HfSnGe2O8 [C2/m], neutral O vacancy (V_O) (next to 1 Ge, 1 Hf and 1 Sn), 36-atom host supercell | GGA-PBEsol | theoretical widest gap near the Fermi level: 1.666 eV | theoretical gap between filled and empty levels: 1.666 eV
ordered Ga2.5Al1.5N3As [P3m1], neutral As vacancy (V_As) (next to 4 Ga), 48 atoms per supercell, pure elements as reference | SCAN+rVV10 (remark: doubtful: it includes the strain energy of another functional's geometry) | defect formation energy: -2.20 eV
Li2WO4-I | r²SCAN | lattice constant a: 14.34 Å | lattice constant c: 9.555 Å | density: 4.600 g/cm³ | mean distance to the nearest neighbour: 1.824 Å | mean distance from Li to its 4 nearest neighbours: 1.955 Å; vs experiment: a = 14.361, c = 9.602 Å (diffraction)
Ti3Sb(101) surface [I4/mcm], 9.3 Å thick film | LDA (remark: doubtful: it includes the strain energy of another functional's geometry) | surface energy: 1.83 J/m2